According to Stillinger-Weber (force field), Cd3Hg2Se2Te3 (R3m) has a shear modulus (Hill average) of 19.96 GPa, a Young's modulus (Hill average) of 52.34 GPa, an elastic constant C11 of 75.24 GPa, an elastic constant C12 of 33.06 GPa, an elastic constant C13 of 30.20 GPa and an elastic constant C33 of 78.19 GPa.
At the MACE-MPA-0 (machine-learned potential) level, ScMnPb (P63/mmc) shows an elastic Debye temperature of 256.9 K.
According to HLE16, Sb2SSeTe (P21/m) has a hole mass (harmonic mean over directions) of 0.238 m_e.
According to EAM (force field), Ta4Pt3 (P6/mmm) has a bulk modulus of 183 GPa.
At the r²SCAN level, BaSbAsO6 (P312) (at 8 GPa) (remark: without LO-TO splitting) shows a highest zone-center phonon of 739 cm⁻¹.
According to GGA-PBEsol, Sr2Zn2Al (Immm) has a lowest optical phonon at the zone centre (negative if imaginary) of 80.09 cm⁻¹.
At the r²SCAN level, MgGa4O7 (C2/c) shows a lowest optical phonon at the zone centre (negative if imaginary) of 78.24 cm⁻¹, a mean electronic relative permittivity of 3.215 and a long-wavelength refractive index (mean over directions) of 1.793.
According to r²SCAN, MgSnSeO6 (P312) has a volume of 11.0 Å³ per atom.
At the GGA-PBEsol level, Li3ScPd4 (Im-3m) shows a longitudinal speed of sound in a polycrystal of 4.576 km/s, a transverse speed of sound in a polycrystal of 2.398 km/s and an elastic Debye temperature of 331.2 K.
At the HSEsol level, LuWO4 (P2/c) (at 15 GPa) shows a volume of 10.7 Å³ per atom.
According to r²SCAN, ZnWO4 (zinc tungstate) (P2/c) (-1.2% uniaxial strain along [001]) (remark: without LO-TO splitting) has a highest zone-center phonon of 902 cm⁻¹. As measured, unstrained ZnWO4 (P2/c) has a highest zone-centre phonon of 906 cm⁻¹ (Raman spectroscopy).
At the OFR2 level, TaAlPt3 (Cmcm) (on the lattice of TaAlRu3) shows a density of states within about 0.2 eV of the Fermi level of 0.424 states/eV per atom.
At the r²SCAN level, MgIn2SeS2Te (P1) shows an electron effective mass of 0.22 electron masses.
At the GGA-PBEsol level, SrPdP (P63/mmc) shows a formation energy of -1.04 eV per atom.
According to r²SCAN, BiAlO3 (P4mm) has a volume of 11.8 Å³ per atom.
According to vdW-DF-C09, Na2AlGaS4 (I-42m) (remark: without LO-TO splitting) has a highest zone-center phonon of 451 cm⁻¹.
At the GGA-PBEsol level, In3GaAl2Sb6 (Cm) shows a longitudinal speed of sound in a polycrystal of 3.902 km/s, a transverse speed of sound in a polycrystal of 2.161 km/s and an elastic Debye temperature of 226.6 K.
At the GGA-PBEsol level, Cd3ZnS3Te (P3m1) (-3% biaxial strain in the (0001) plane) shows a volume of 24.5 Å³ per atom.
At the r²SCAN level, B3 beryllium selenide shows a mean lattice thermal conductivity at 300 K of 102.5 W/(m K) and a mean lattice thermal conductivity at 300 K with a single isotope of each element of 245.1 W/(m K).
At the r²SCAN level, Mg3Hf2TiIr3Ga3 (Imm2) (+2.4% biaxial strain in the (001) plane) shows a volume of 16.0 Å³ per atom.
At the HSE level, TiNiCuZn (F-43m) (remark: doubtful: it includes the strain energy of another functional's geometry) shows a formation energy of -0.23 eV per atom.
According to DFT-LDA, half-Heusler ScRhTe has a volume of 19.6 Å³ per atom.
According to GGA-PBEsol, BeAg2TiS4 (I-42m) has an electron effective mass of 2.36 electron masses.
According to GGA-PBEsol, HfTiNbGa (P4mm) has a bulk modulus of 132 GPa.